TbAlGeTe (space group P3m1, trigonal), temperature: 300, doping: 20 by a constant relaxation time in PBEsol with spin-orbit coupling => Seebeck coefficient at 300 K and an electron concentration of 10²⁰ cm⁻³ in the constant relaxation time approximation -51 μV K⁻¹, Seebeck coefficient at 300 K and a hole concentration of 10²⁰ cm⁻³ in the constant relaxation time approximation 27 μV K⁻¹
ammonium tetrafluorogallate (NH4GaF4) (space group I4/mcm, tetragonal) by HSE06+D3 => computed direct band gap 7.81 eV, crystallographic density D_x 3.08 g/cc, formation energy ΔE_cp relative to the most competing phases 26 meV per atom
Li3Y3PbBi2 (space group P-6m2) by phonons alone in r2SCAN, at 300 K => r2SCAN electron mean free path at 300 K 8.0 nm
LiMgH3 (space group Pna21) by G0W0 from r2SCAN => lowest direct E_g^QP (G0W0 from r2SCAN) 6.42 eV, difference between the direct and fundamental band gaps (G0W0 from r2SCAN) 0.16 eV
palladium tetrafluoride (PdF4) (space group Fdd2, orthorhombic), gap: G0W0 by the Bethe-Salpeter equation (on r2SCAN's bands) => Bethe-Salpeter binding energy E_b of the first singlet exciton 1.763 eV, energy difference ΔE between the lowest bright exciton and the lowest singlet state 184 meV, energy spacing from the lowest singlet exciton (S_1) to the first nondark one 158 meV, total oscillator strength per unit volume of the lowest-energy bright exciton 0.11 per nm³, first bright exciton's oscillator strength in its most strongly absorbed polarisation 0.3 per nm³, energy of the lowest singlet exciton relative to the lowest triplet 452.9 meV
Mn3PtH (space group P-4m2, tetragonal) by r2SCAN, from the Fermi surface => mean plasma energy ħω_p 3.47 eV
RbAg3Te2 (space group C2/m, monoclinic) by r2SCAN+rVV10 => conduction-band density of states effective mass 0.18 m₀, minimum directional electron effective mass 0.13 m₀, effective electron mass m_n* in the direction of largest mass 0.24 m₀, energy of the next band above the CBM at the same k-point, relative to the CBM 0.83 eV, density of states effective mass of holes m_dh 1.65 m₀, smallest principal effective mass of holes 0.19 m₀
strontium perrhenate (SrRe2O8) (space group P4/nnc, tetragonal), gap: own, wavelength: 589, thickness: 500 by r2SCAN with independent particles and r2SCAN's gap => spread in the absorption edge across light polarizations 0.13 eV, α(589 nm) 0.00 per μm, theoretical maximum solar cell efficiency for a film 500 nm thick 0.0 %, high-frequency dielectric constant ε_∞ in the independent-particle approximation 3.36, Abbe value 20.3
Cs3TlAs4F16 (space group P1, triclinic) by r²SCAN => net magnetization 0.00 μB per atom
LiAlCl4 (space group Pc) by r2SCAN+rVV10 => heat of formation -1.95 eV atom⁻¹
lanthanum copper oxysulfide (LaCuOS) (space group P4/nmm, tetragonal), temperature: 300, bands: hse06, carriers: holes, doping: 19 by AMSET (r2SCAN's bands fitted to HSE06's, with spin-orbit coupling) => hole mobility μ_h at 300 K along the second-highest-mobility axis (AMSET) 19 cm2/V·s, fraction of hole scattering due to polar phonons in the pure crystal at 300 K 98 %, Fröhlich scattering rate for holes in the pristine material at 300 K 120.7 per ps, AMSET thermopower at 300 K for 10¹⁹ cm⁻³ hole doping 353 μV K⁻¹
lithium zinc phosphide (LiZnP) (space group F-43m, cubic) by HSE06 => computed direct band gap 2.51 eV, crystallographic density D_x 3.64 g/cc, formation energy ΔE_cp relative to the most competing phases -129 meV per atom
rutile tin dioxide (space group P42/mnm, tetragonal) by r2SCAN+rVV10 with independent particles and r2SCAN+rVV10's gap => high-frequency dielectric constant ε_∞ in the independent-particle approximation 4.07, spread in the absorption edge across light polarizations 0.73 eV [experiment: electronic permittivity = 3.92 (rutile, low temperature)]
Ra3Ba3Sb2N2 (space group P-6m2) by r2SCAN+rVV10 => net magnetization 0.00 μB per atom
CsBaF3 (space group Cmcm) by r²SCAN => V/N 24.2 Å^3/atom
PbFCl-type barium hydride bromide by LDA => TD-DFT optical penetration depth δ_p at λ = 30.4 nm 68.1 nm, TD-DFT optical penetration depth δ_p at λ = 58.4 nm 7.7 nm, 30.4 nm reflectivity calculated with time-dependent DFT 0.57 %, 58.4 nm reflectivity calculated with time-dependent DFT 13.0 %, optical penetration depth at 30.4 nm divided by that at 58.4 nm 8.9
Sc3SnN (space group Pm-3m, cubic) by r²SCAN => crystallographic density D_x 5.06 g/cc, formation energy ΔE_cp relative to the most competing phases -10 meV per atom, cohesive energy 5.32 eV atom⁻¹, D(E_F) 0.57 per eV per atom
BaBiO2Cl (space group Cmcm, orthorhombic) by r²SCAN => thermal pressure coefficient at 300 K (r2SCAN) 2.25 MPa/K, r2SCAN adiabatic barocaloric coefficient dT/dp at 300 K 10.8 K/GPa
Ga6S7 (space group P-3m1, trigonal), gap: own, wavelength: 1550, thickness: 500 by r²SCAN => computed absorption onset offset E_onset − E_g 1.35 eV, computed Kane energy parameter of the lowest vertical band-to-band transition 0.13 eV, 1550 nm refractive index 2.56, refractive-index anisotropy at 1550 nm 0.005
ScZn2Ga3 (space group P4mm, tetragonal) by r²SCAN => net magnetization 0.00 μB per atom
SnWO3F2 (space group P1, triclinic) by r2SCAN with independent particles and HSE06's gap, where absorption reaches 1 per μm (remark: by direct transitions alone, 0.49 eV above the indirect gap) => threshold energy hν for an absorption coefficient of 1 per micron 3.92 eV
lead(II) arsenate (Pb3(AsO4)2) (space group R-3m, rhombohedral) by r2SCAN+rVV10 => V/N 14.2 Å^3/atom [experiment: Pb3(AsO4)2 (P21/c): volume = 15.04 Å³/atom (diffraction)]
GdCo3B2 (space group P6/mmm, hexagonal) by PBEsol, at 300 K with vibrations => PBEsol volume at 300 K including vibrational effects 10.71 Å^3/atom [experiment: volume = 11.15 Å³/atom (diffraction)]
Sr-hardystonite (strontium zinc silicate), species: O2 by r²SCAN => energy required to liberate one O2 molecule 7.08 eV per molecule, first-step weight loss due to O2 release 3.9 %
HfTiH3 (space group C2/m, monoclinic) by r²SCAN => V/N 9.3 Å^3/atom
CsCl-type CaHg by r²SCAN => solar absorptivity of a planar surface 25 %, quasi-static Q_LSPR (−ε_1/ε_2) at 250 nm 0.22, reflectance R at λ = 250 nm 39 %, T_vis (daylight, 10 nm thick film) 54 %
LiPdCu6 (space group I4/mmm) by r²SCAN => heat of formation -0.09 eV atom⁻¹
Li2MnN2 (space group P-3m1, trigonal) by r2SCAN, averaged at 300 K => ⟨m_h*⟩ 3.33 m₀
ReAl (space group P4/nmm) by r²SCAN => heat of formation -0.36 eV atom⁻¹
alpha-quartz germanium dioxide by r²SCAN => largest principal effective mass of holes 13.72 m₀, energy separation between the highest and second-highest valence bands at the VBM k-point 0.15 eV, minimum CB to CB+1 separation ΔE_min around the CBM 3.90 eV, smallest energy separation to the next band among states near the valence band maximum 0.00 eV
NaBaSi2O6 (space group P4/mmm, tetragonal) by r²SCAN => computed band gap 0.00 eV
CsPbH (space group R-3m, rhombohedral) by r²SCAN => heat of formation -0.19 eV atom⁻¹